Calculated properties

Formula, Symmetry, System, Functional, Remark, Atomic volume [Å³ per atom], experiment
HfTaC2, P4/mmm, -, DFT-PBE, -, 11.8, -
Cs2Cr2Sb2O7, "C2/m, No. 12", -, PBE+U, -, 22.1, -
SnSi2CGe2, P3m1, -1% biaxial strain in the (0001) plane, DFT-PBEsol, -, 19.0, -
zinc telluride (ZnTe), "P6_3/mmc, No. 194", -, DFT-PBE, doubtful, 24.1, ZnTe (F-43m): volume 28.22 Å³/atom (diffraction)
MoCo2, "Fd-3m, No. 227", ε_biax = +1.2% in the (001) plane, DFT-PBEsol, -, 11.8, -
O3-sodium cobalt oxide, -, P = 20 GPa, DFT-PBE, -, 8.6, -
alpha-quartz SiO2, P3221, -1.5% biaxial strain in the (11-20) plane, DFT-PBEsol, -, 12.4, "unstrained SiO2 (P3221): volume 12.58 Å³/atom (298 K, diffraction)"
RbAg4In6, "P-6m2, No. 187", -, PET-OMat-S (machine-learned potential), -, 25.3, -
ordered Mg0.5Hg0.25Zn0.25S, "Cm, No. 8", -, DFT-PBEsol, -, 20.6, -
Sc6CoTe2, P-62m, -1.5% uniaxial strain along [0001], DFT-PBEsol, -, 20.7, -
VMoN2, P-3m1, -, rSCAN, -, 9.3, -
Ti4C3N, "Pm-3m, No. 221", "ε_[001] = +1.5%, uniaxial", GFN1-xTB (tight binding), -, 9.7, -
LuGaAl2O6, "R3, No. 146", -, revPBE, -, 10.5, -
HfZrSe4, P21/c, -, DFT-PBEsol, -, 24.4, -
TaNb5N6, "Pmm2, No. 25", ε_biax = +1% in the (100) plane, PET-OMat-S (machine-learned potential), -, 11.2, -
Cu2NiTi3S8, "R-3m, No. 166", ε_biax = +1.6% in the (0001) plane, CHGNet 0.3.0 (machine-learned potential), -, 17.7, -
ordered In0.75Al0.25Sb0.5As0.5, "C2, No. 5", ε_biax = -0.8% in the (100) plane, MACE-MPA-0+D3(BJ) (machine-learned potential), -, 29.7, -
bcc elemental lithium, -, -, DFT-PBEsol, -, 20.1, "volume 21.61 Å³/atom (293 K, diffraction)"
W4GeSi7, Amm2, -, DFT (r2SCAN), -, 13.6, -
WZ indium monophosphide, -, -, DFT-PBEsol, -, 25.3, InP (F-43m): volume 25.03 Å³/atom (diffraction)
RuPt2NiSi4, "Pm, No. 6", -, MACE-MPA-0 (machine-learned potential), -, 14.2, -
InBNSb, "R3m, No. 160", -, DFT (LDA), -, 16.9, -
Ga3NP2, "P3m1, No. 156", -, DFT (r2SCAN), -, 17.2, -
V4Zn5, I4/mmm, -, DFT-PBEsol, -, 13.3, volume 14.22 Å³/atom (diffraction)